Pt2Si (P-62m) was studied in PET-OMat-S (machine-learned potential), where its volume per atom equals 14.9 Å³/atom. In experiments on Pt2Si (I4/mmm), the volume is 15.49 Å³/atom (diffraction). Within r2SCAN+D4, β-Li3AsO4 (+1.5% biaxial strain parallel to (001), zero out-of-plane strain) is found to have a directionally averaged hole effective mass (harmonic mean) of 3.008 m0.